Computed values

DFT-HSE06 gives Tl2TaF7 [P21/c] a computed least direct gap of 5.91 eV and a computed band gap with spin-orbit coupling of 5.81 eV.

r2SCAN+rVV10 gives Cs2GaTaSe4S [No. 5] a net moment of 0.00 μB/atom.

DFT-r2SCAN gives Ca5Pd24Ag3(112) surface [No. 35] a surface energy of 1.39 J/m2.

r2SCAN+rVV10 predicts that W2TeSe2S [No. 156] has a shear modulus of 38 GPa and a Young's modulus of 92 GPa.

r2SCAN+rVV10 predicts that Sr4SnTeSe(011) surface [No. 24] (remark: perhaps lowered by a distortion) has a surface energy of 0.69 J/m2.

r2SCAN+rVV10 predicts that NaSmS2 [No. 141] has an energy of formation of -2.11 eV/atom.

DFT-HSE06 gives Na3TaSe4 [No. 114] a computed least direct gap of 2.44 eV and a computed band gap with spin-orbit coupling of 2.36 eV.

DFT-r2SCAN predicts that Pr5Pt2Bi [No. 140] has an energy of formation of -0.94 eV/atom.

DFT-r2SCAN predicts that Zr3AlGe2Si3(021) surface [No. 63] has a surface energy of 1.71 J/m2.

DFT-HSE06 gives RbLiO [No. 129] a computed least direct gap of 1.77 eV, a computed band gap with spin-orbit coupling of 1.75 eV, a density of 3.52 g/cm³ and an energy above competing phases of 32 meV/atom.

Experimentally, Ti3N4 (I-43d) has a bulk modulus of 290 GPa (X-ray P-V equation of state in a diamond anvil cell). DFT-r2SCAN gives Ti3N4 [No. 221] a bulk modulus of 268 GPa.

DFT-r2SCAN gives TlLaSe2 [No. 194] a bulk modulus of 38 GPa.